Calculated properties

MACE-MPA-0+D3(BJ) (machine-learned potential) run on disodium selenite (P321) finished: volume = 14.1 Å³ per atom [experimental value: Na2SeO3 (P21/c): volume 14.03 Å³/atom (293 K, diffraction)]
vdW-DF run on HfSnS4 (Imma), (110) surface, 7.7 Å film finished: ionization potential = 6.08 eV
PBE run on C3NZr4 (R-3m), neutral carbon vacancy (V_C) (site 2 of 2), periodic cell with 32 atoms finished: density of states within about 0.4 eV of the Fermi level = 0.240 states/eV per atom
r²SCAN run on Mg4O7Zn3 (C2/m), (1 0 0) slab, d_slab = 9.5 Å finished: electron affinity = 2.28 eV
PBE run on HfNbO4 (P-4m2), antimony at the niobium position (Sb_Nb), substitution level 1/4 (remark: doubtful: it includes the strain energy of another functional's geometry) finished: substitution energy = 2.01 eV
PBE run on Cs4SnTeS3 (R3m) (remark: doubtful: it includes the strain energy of another functional's geometry) finished: formation energy = -0.89 eV per atom
r²SCAN run on CGeSn2 (Pmn2_1), boron at the carbon position (B_C), substitution level 1/8 finished: density of states within about 0.4 eV of the Fermi level = 0.069 states/eV per atom
LDA run on Co3Pd (Pmm2) finished: density of states within about 0.4 eV of the Fermi level = 0.939 states/eV per atom, spin polarisation near the Fermi level = -54.63 %, largest spin moment on one atom = 1.723 μB
PBE run on AlGaLuO6Sc (R3) finished: density = 6.324 g/cm³, mean distance to the nearest neighbour = 1.967 Å, mean distance from Sc to its 6 nearest neighbours = 2.137 Å
PBEsol run on CdS, (11-20) film, about 8 Å thick, with Se for the outermost S finished: electron affinity = 4.17 eV
PET-OMat-S+D3(BJ) (machine-learned potential) run on Ga3PAsSb (Imm2) finished: shear modulus (Hill average) = 36.02 GPa, Young's modulus (Hill average) = 90.82 GPa, Poisson's ratio (Hill average) = 0.261, Vickers hardness (empirical estimate) = 5.439 GPa, longitudinal speed of sound in a polycrystal = 4.684 km/s, transverse speed of sound in a polycrystal = 2.665 km/s
PBEsol run on CoTi (Pm-3m) finished: lattice constant a = 2.935 Å, density = 7.014 g/cm³, mean distance to the nearest neighbour = 2.542 Å, mean distance from Co to its 8 nearest neighbours = 2.542 Å [experimental value: a = 2.993 Å (B2)]
PBEsol run on CdH2 (Fm-3m), (111) surface, 17.5 Å film (remark: doubtful: the cells may differ in a second way, such as a distortion that only some of them made, so their differences needn't come from the stated change) finished: work function = 4.10 eV
PBE run on GST-225 (Cm), (0 1 0) slab, d_slab = 12.2 Å finished: mean distance to the nearest neighbour = 2.802 Å, distance between the film's outermost nuclei = 9.871 Å, shortest distance between two atoms = 2.745 Å
r²SCAN run on Al3AsGa2P4 (Cm), lead at the aluminum position (Pb_Al) (site 2 of 3), substitution level 1/9 (remark: doubtful: it includes the strain energy of another functional's geometry) finished: substitution energy = 2.71 eV
PBE run on CoNbNiSi2 (I-4m2), (1 0 0) slab, d_slab = 3.6 Å (remark: doubtful: it includes the strain energy of another functional's geometry) finished: surface energy = 2.35 J/m²
PBEsol run on CoNiSi4 (C2/m), (1 0 0) slab, d_slab = 12.3 Å finished: surface energy = 1.56 J/m²
LDA run on magnesium metavanadate (C2/m), (1 1 0) slab, d_slab = 12.7 Å finished: surface energy = 0.89 J/m²
PBEsol run on C2SiTa (P6_3mc), (10-10) slab, d_slab = 8.3 Å finished: surface energy = 1.83 J/m²
r²SCAN run on Na2TeO3 (Pma2), (100) surface, 5.3 Å film finished: mean distance to the nearest neighbour = 2.077 Å, distance between the film's outermost nuclei = 3.022 Å
r²SCAN run on α-yttrium dicarbide, calcium at the yttrium position (Ca_Y), substitution level 1/8 finished: substitution energy = 0.75 eV
PBE run on ordered Ga0.2Al0.8P (R3m), (11-20) slab, d_slab = 3.9 Å finished: mean distance to the nearest neighbour = 2.302 Å, distance between the film's outermost nuclei = 2.322 Å, shortest distance between two atoms = 2.300 Å
PBE+D3 run on beta-gallia (C2/m), (1 0 0) slab, d_slab = 17.9 Å finished: ionization potential = 6.98 eV
PBEsol run on AlCu, film, in (110) orientation,, around 10 angstroms thick, outermost aluminum swapped out for tin finished: density of states within about 0.2 eV of the Fermi level = 0.277 states/eV per atom
LDA run on C3Ge3Si5Sn (Pm) (remark: doubtful: it includes the strain energy of another functional's geometry) finished: formation energy = 0.27 eV per atom
PBE run on AsGa2InP2 (Imm2), (1 0 0) slab, d_slab = 6.1 Å finished: mean distance to the nearest neighbour = 2.420 Å, distance between the film's outermost nuclei = 4.761 Å, shortest distance between two atoms = 2.350 Å
HSE06@PBE run on silicon dioxide (P1), silver at the silicon position (Ag_Si) (site 4 of 4), substitution level 1/8 finished: theoretical widest gap near the Fermi level = 4.296 eV, theoretical gap between filled and empty levels = 1.897 eV, net spin moment of the cell = 1 μB, largest spin moment on one atom = 0.219 μB [experimental value: undoped SiO2 (phase not stated): band gap 9.0 eV (300 K)]
PBE run on ordered Ta0.5Nb0.5Ga3 (Cmme), (1 1 0) slab, d_slab = 4.6 Å finished: surface energy = 1.09 J/m²
vdW-DF-C09 run on niobium monophosphide (I4_1md), (1 1 0) slab, d_slab = 8.2 Å finished: work function = 3.95 eV
PBEsol run on CuPt-ordered InGaAs2 (R3m), neutral In vacancy, 28-atom cell (remark: doubtful) finished: net spin moment of the cell = 0.172 μB, largest spin moment on one atom = 0.030 μB
WC run on Mg6S2Se3Te (P3m1), chlorine at the selenium position (Cl_Se) (site 1 of 3), substitution level 1/12 (remark: doubtful: the moment doesn't fit the electron count, so bands are partly filled on this k-mesh) finished: net spin moment of the cell = 0.556 μB, largest spin moment on one atom = 0.063 μB
PBE run on Ta2AsP (P-6m2), (11-20) surface, 5.0 Å film finished: surface energy = 1.95 J/m²